According to a hybrid's calculation of manganese's light (HSE06 ΔSCF on r²SCAN+U's structure, scaled to measurement), Ca2LaCd2Ge2O8(AsO4) (Ibca) has a Mn²⁺ photoluminescence (PL) energy of 1.75 eV.

At the r²SCAN+rVV10 level, zinc hexafluorogermanate (R$\bar{3}$, rhombohedral) shows a compression modulus of 45 GPa.